trigonal PtHfS3Te in P3m1; rev-vdW-DF2 (remark: doubtful: the gap is so narrow that the bands may be crossed or inverted); computed smallest direct gap: 0.828 eV
monoclinic NbTi2KO6 in C2/m; HSE06; computed smallest direct gap: 1.587 eV
Mg7CdO8 in R-3m, on the lattice of Mg7ZnO8; r2SCAN; hole mass (harmonic mean over directions): 1.419 m_e
Ti2V2C3 in R3m; HSE06; computed band gap: 0.00 eV
hexagonal manganese monotelluride in P63/mmc, +2% equibiaxial strain in (0001); LDA; net moment: 0.00 μB/atom
orthorhombic InMn5 in Cmmm; PBEsol; density of states within about 0.2 eV of the Fermi level: 0.991 states/eV per atom; spin polarisation near the Fermi level: 1.85 %; largest spin moment on one atom: 3.094 μB
cubic Sn3Np in Pm-3m, +1.5% equibiaxial strain in (001); LDA; net moment: 0.00 μB/atom
hexagonal InZr3 in P63/mmc; PBEsol; volume: 21.5 Å³/atom; vs experiment: InZr3 (Pm-3m): volume = 22.18 Å³/atom (diffraction)